Computed values

When wurtzite AlN in P63mc is calculated with r²SCAN, the V/N is 10.4 Å^3/atom. In experiments on it, the volume is 10.43 Å³/atom (diffraction).
When CdSbS2Br in C2/m, monoclinic is calculated with PBEsol, the V/N is 23.9 Å^3/atom. Measurements on it find a volume of 24.56 Å³/atom (293 K, diffraction).
When WPBr in R3m is calculated with PET-OMAD-S+D3(BJ) (machine-learned potential), the V/N is 18.1 Å^3/atom.
We ran PBE on TiSiO4 in Cmmm, orthorhombic and found that its V/N is 9.3 Å^3/atom.